First-principles data

Task: estimate the HSE06 result for a neutral native Ge interstitial (Ge_{i}) in Rh2Zn4GeSi (#187) (32-atom supercell, elemental reference states) (remark: doubtful: it includes the strain energy of another functional's geometry).
Answer: defect formation enthalpy ΔHf 2.2 eV

Task: estimate the HISS result for a (100)-oriented film of Zn2InAl2 (about 10 Å thick, orientation given in the ordered crystal's axes, with tin in place of the outermost indium) (remark: doubtful).
Answer: work function 4.5 eV

Q: What does BEEF-vdW give for the (11-20) surface of Rb2YScS4 (P-3m1) (9.8 Å film)?
A: The electron affinity χ is 2.5 eV.

Task: estimate the HSE06 result for substitutional N on the O site (N_{O}) (1-fold site) in Sn3PO4F3 (#1) (sublattice concentration 1/12).
Answer: computed largest energy gap near the Fermi level 2.664 eV, computed highest occupied to lowest unoccupied eigenvalue gap 1.705 eV, net spin magnetisation per cell 1 μB and largest atomic spin magnetic moment 0.173 μB
Measurements on undoped Sn3PO4F3 (R3) find a band gap of 4.31 eV (powder, 295 K, diffuse reflectance).

Q: What does MACE-MPA-0 (machine-learned potential) give for Ca3Nb3Ir6AlZn2 (#22)?
A: The Voigt–Reuss–Hill shear modulus is 31.90 GPa, the Hill-averaged Young's modulus is 86.87 GPa, the highest Gamma-point phonon wavenumber of the calculated cell is 276.3 cm⁻¹, the alloy formation enthalpy from the I-4m2 parent compounds CaNbIr2Al and CaNbIr2Zn is -2.315 meV per atom, the isotropic Poisson ratio (VRH) is 0.362 and the isotropic aggregate VP is 3.889 km s⁻¹.

Q: What does r²SCAN give for the (110) inverse Heusler Mn2FeGa surface (#216) (6.0 Å thick film) (remark: doubtful)?
A: The work function is 4.5 eV.

Q: What does r²SCAN give for a (11-20) film of Mg2InN (about 8 Å thick (on the ordered crystal's own axes), with Al for the outermost In)?
A: The work function is 3.9 eV.

Q: What does PBEsol+SOC give for Ta substituting for Al in rhombohedral LaAlO3 (R-3c) (1 in 8) (remark: doubtful: differences from other cells or methods may come from unequal k-meshes, smearings or other settings)?
A: The largest atomic spin magnetic moment is 0.898 μB.

Q: What does GGA-PBEsol give for the (010) MoCS surface (#36) (10.1 Å thick film)?
A: The avg. NN distance rNN is 1.877 Å, the film thickness measured between the outermost atomic centers is 9.931 Å and the minimum distance between any two atoms is 1.771 Å.

Task: estimate the AM05 result for a neutral Al antisite on the Ta site (Al_{Ta}) in TaIrCoAl (#99) (32-atom supercell, elemental reference states) (remark: doubtful: it includes the strain energy of another functional's geometry).
Answer: defect formation enthalpy ΔHf 0.2 eV

Task: estimate the HSE06 result for Pd6AgZn2 (Fmmm) (remark: doubtful: it includes the strain energy of another functional's geometry).
Answer: formation energy -0.4 eV/atom

Q: What does GGA-PBEsol give for Pt3Ir2Al (#65)?
A: The atomic volume is 14 A^3/atom.

Q: What does SevenNet-0 (machine-learned potential) give for Bi substituting for Se in PbB2Se4 (I422) (1 in 16)?
A: The substitution energy E_sub is 1.6 eV.

Q: What does HSE06 give for substitutional Sb on the Sn site (Sb_{Sn}) (10-fold site) in Au7In6Sn2 (#146) (sublattice concentration 1/4)?
A: The electronic density of states near the Fermi level (within about 0.4 eV) is 0.305 states/eV per atom.

Task: estimate the r²SCAN result for Zn substituting for Cu in NbPtCu4 (F-43m) (1 in 16).
Answer: electronic density of states near the Fermi level (within about 0.4 eV) 0.452 states/eV per atom

Q: What does N12-SX give for Ba3ZrTi2O9 (#38)?
A: The computed largest energy gap near the Fermi level is 4.228 eV and the computed highest occupied to lowest unoccupied eigenvalue gap is 4.228 eV.

Task: estimate the HSE12 result for TiRh5Zn2 (#139).
Answer: computed Eg 0.0 eV

Task: estimate the GGA-PBEsol result for substitutional Li on the Cu site (Li_{Cu}) (site 1 of 2) in ordered Cu3In0.5Ga0.5 (#187) (sublattice concentration 1/36).
Answer: electronic density of states near the Fermi level (within about 0.4 eV) 0.299 states/eV per atom

Task: estimate the optPBE-vdW result for the (11-20) surface of ZrNb2WN4 (P3m1) (5.9 Å film) (remark: doubtful: it includes the strain energy of another functional's geometry).
Answer: E_surf 2.3 J/m²

Q: What does r²SCAN give for Ta3Mo (#12)?
A: The lattice constant a is 9.832 Å, the cell length b is 4.573 Å, the unit-cell parameter c is 6.579 Å, the mass per unit volume is 15.27 g/cm³, the avg. NN distance rNN is 2.763 Å and the lattice parameter β (conventional cell) is 110.1 degrees.

Task: estimate the r²SCAN result for the (010) MgSc3Zn surface (#63) (9.5 Å thick film).
Answer: work function 3.3 eV

Task: estimate the rev-vdW-DF2 result for a sheet of PdNb2S6 (C2/m) (1 layer).
Answer: formation energy -0.9 eV/atom

Task: estimate the r²SCAN result for NbNiSi2 (#129).
Answer: atomic volume 14 A^3/atom

Task: estimate the rev-vdW-DF2 result for AlIn3B4Sb6As2 (Cm).
Answer: formation energy 0.3 eV/atom